Computed values

CoSn(BO3)2 (space group R-3); PBE; enthalpy of formation: -1.80 eV/atom
TaNF (space group #129); r2SCAN; volume per atom: 12.6 A^3/atom
CuLaBaTe$_{3}$ (space group #63); HSEsol; volume per atom: 32.6 A^3/atom [expt.: CuLaBaTe3 (Pnma): volume = 32.60 Å³/atom (diffraction)]
Mn$_{3}$S$_{4}$ (space group #141); r2SCAN; volume per atom: 19.0 A^3/atom